DFT results

When Zr$_2$InC MAX phase is calculated with mBEEF, the DOS within ~0.2 eV of E$_F$ is 0.263 states/eV per atom.
When Cd$_2$NF in I4$_1$/amd, No. 141 is calculated with PET-MAD-S 1.6 (machine-learned potential) (remark: doubtful: the cell is unstable against strain in DFT), the elastic stiffness c11 is 135.6 GPa, the elastic stiffness c12 is 172.8 GPa, the elastic stiffness c13 is 68.87 GPa, the elastic stiffness c33 is 64.14 GPa and the elastic stiffness c44 is 29.25 GPa.
When the yttrium silver gold sulfide Y$_2$AgAuS$_4$ in Pm, No. 6 is calculated with DFT (PBEsol), the static relative permittivity is 15.
When the Mg-Pd-Au compound MgPd$_2$Au in C2/m, No. 12 is calculated with r2SCAN meta-GGA, the volume per atom is 16 Å3/atom.
We ran r2SCAN meta-GGA on BaCaMo2O8 in I-4 (remark: doubtful) and found that its electron band mass is 2.43 m₀.
We ran DFT (PBEsol) on zinc-blende MgSe in F-43m (+1.2% shear strain between [001] and [110]) and found that its elastic strain energy is 0.260 meV per atom and its τ is 0.267 GPa.
When MgZn3SeTe3 in R3m is calculated with HSEsol, the calculated minimum direct energy gap is 2.190 eV.
When VSeTe in C2/m, No. 12 is calculated with DFT (PBEsol), the DOS within ~0.2 eV of E$_F$ is 0.672 states/eV per atom, the degree of spin polarisation around E$_F$ is -9.42 %, the Hill shear modulus is 18.37 GPa, the Hill Young's modulus E$_H$ is 45.54 GPa, the maximum local spin moment is 0.771 Bohr magnetons and the VRH Poisson's ratio is 0.239.
When the yttrium chromium fluoride YCrF$_6$ in R-3, No. 148 (-1.5% equibiaxial strain in (0001)) is calculated with HLE17, the calculated energy band gap is 3.1 eV.
When LaIn2AuO6 in P-1 is calculated with DFT (PBEsol), the Debye temperature from elastic constants is 345.5 K.
We ran r2SCAN meta-GGA on Ag$_2$AsS$_3$ in Imm2, No. 44 ((100)-plane biaxial strain: -4.5%, cell clamped out of plane) and found that its lowest ω$_{opt}$(Γ) (< 0 if imaginary) is 35.47 cm^-1.
We ran HSE06 hybrid DFT on the Ti-Mo-W-Al compound TiMoWAl in P4mm, No. 99 and found that its calculated energy band gap is 0.0 eV.
When the Nb-W compound Nb$_5$W in C2/m, No. 12 is calculated with PET-MAD-S 1.6 (machine-learned potential), the lowest ω$_{opt}$(Γ) (< 0 if imaginary) is 98.43 cm^-1.
When the hafnium nickel copper silicide HfNiCuSi$_2$ in I-4m2, No. 119 is calculated with AM05, the DOS within ~0.2 eV of E$_F$ is 0.264 states/eV per atom.
We ran DFT-LDA on MgMoF6 in R-3 (remark: doubtful: it includes the strain energy of another functional's geometry) and found that its enthalpy of formation is -3.0 eV per atom.
We ran PET-OMat-S (machine-learned potential) on the nickel palladium silicide Ni$_7$PdSi$_4$ in I-42m, No. 121 and found that its lowest ω$_{opt}$(Γ) (< 0 if imaginary) is 136.3 cm^-1.
We ran DFT-LDA on Si$_2$CGe in P3m1, No. 156 (+0.8% equibiaxial strain in (0001)) and found that its DOS within ~0.2 eV of E$_F$ is 0.216 states/eV per atom, its average electron speed at the Fermi level is 5.168 10⁵ m/s, its elastic strain energy is 1.061 meV per atom and its average in-plane stress (tensile positive) is 1.774 GPa.
We ran r2SCAN meta-GGA on CsAgPo in P4/nmm, No. 129 and found that its enthalpy of formation is -0.6 eV per atom.
We ran r2SCAN meta-GGA on the potassium cadmium bromide K$_2$CdBr$_4$ in C2/m, No. 12 and found that its enthalpy of formation is -1.7 eV per atom.
When CsRbH2S2 in Pm (-0.75% biaxial strain in the (100) plane) is calculated with r2SCAN meta-GGA (remark: doubtful: the differences between the cells may be largely numerical noise or rounding; without LO-TO splitting), the highest Γ-point phonon frequency is 2664 cm^-1.
Experimentally, CuC2N2S2 (P-1) has an ordered moment of 0.3 μB (triclinic chain structure, for Cu, 1.4 K, powder neutron diffraction). When CuC2N2S2 in P-1 is calculated with HISS (remark: not the ground state), the maximum local spin moment is 0.671 Bohr magnetons.
We ran SevenNet-l3i5 (machine-learned potential) on Sr2Au2SSeF2 in P4mm and found that its lowest ω$_{opt}$(Γ) (< 0 if imaginary) is -94.57 cm^-1.
We ran DFT (PBEsol) on the Na-Ca-Bi compound NaCaBi in F-43m, No. 216 (remark: doubtful) and found that its static relative permittivity is 11.
We ran rVV10 on MgPb2I6 in C2/m and found that its volume per atom is 41 Å3/atom.